When tetragonal CuAl₂Ru₂ [P4/m] (1 + 1 superlattice) is calculated with PBEsol, the calculated band gap is 0.00 eV.
When B2 CoGa [Pm3̄m] is calculated with r2SCAN, the density of states within about 0.4 eV of the Fermi level is 0.576 states/eV per atom.
We ran BEEF-vdW on ZrHfCrSe [Pmma] (2 + 2 superlattice) and found that its density of states within about 0.4 eV of the Fermi level is 0.789 states/eV per atom, its spin polarisation near the Fermi level is 10.16 % and its largest spin moment on one atom is 2.971 μB.
We ran r2SCAN on tetragonal HfTiGe [P4/nmm] and found that its lattice constant a is 3.793 Å, its lattice constant c is 7.343 Å, its density is 9.397 g/cm³, its mean distance to the nearest neighbour is 2.720 Å and its mean distance from Hf to its 5 nearest neighbours is 2.775 Å.
When orthorhombic MgAsP [I2₁2₁2₁] (1 + 1 superlattice) is calculated with SG4 (remark: doubtful), the mean electronic relative permittivity is 10.85 and the long-wavelength refractive index (mean over directions) is 3.293.
When MgTe (P63mc) is measured, the volume is 32.42 Å³/atom (diffraction). When rock-salt MgTe is calculated with r2SCAN (remark: doubtful: two programs disagree under PBEsol), the volume is 26.3 Å³/atom.
We ran r2SCAN on orthorhombic Sr₄CdInSi₂ [Pmm2] (1 + 1 superlattice) and found that its mean distance from Cd to its 2 nearest neighbours is 2.722 Å.
We ran PBEsol on Co2AgAl [P4/mmm] and found that its density of states within about 0.4 eV of the Fermi level is 1.148 states/eV per atom, its spin polarisation near the Fermi level is -71.21 %, its largest spin moment on one atom is 1.077 μB, its magnetocrystalline anisotropy (positive for an easy axis) is -0.110 meV/atom, its magnetocrystalline anisotropy per volume (positive for an easy axis) is -1.405 MJ/m³ and its orbital moment of the most magnetic element is 0.073 μB.
When orthorhombic Li₂Au₂Ni [Pmmn] (2 + 2 superlattice) is calculated with PBEsol, the volume is 14.1 Å³/atom.
When a sheet of Te2As2S (two layers, parallel, Te over Te) is calculated with HSE06+D3, the calculated smallest direct gap is 1.322 eV and the binding energy of the two layers is 0.179 J/m².
When tetragonal MnCo₃Al₄ [P4/mmm] is calculated with LDA, the magnetic moment is 0.21 μB/atom.
When rhombohedral NaRhSe₂ [R3̄m] is calculated with BEEF-vdW, the calculated band gap is 0.57 eV.
We ran SevenNet-l3i5 (machine-learned potential) on orthorhombic SrLaCo [Cmcm] (remark: doubtful: it relaxed to a cell whose proportions differ from the given one's by over 8%) and found that its formation energy is -0.08 eV/atom.
When SrCaMg2Cu4 [P4/mmm] (2 + 2 superlattice) is calculated with r2SCAN, the density of states within about 0.4 eV of the Fermi level is 0.412 states/eV per atom.
When trigonal Hf₂Zr₂C₂SeS [P3m1] (2 + 2 superlattice) is calculated with r2SCAN, the formation energy is -1.47 eV/atom.
When tetragonal NbWGa [I4mm] is calculated with r2SCAN+rVV10, the calculated band gap is 0.00 eV.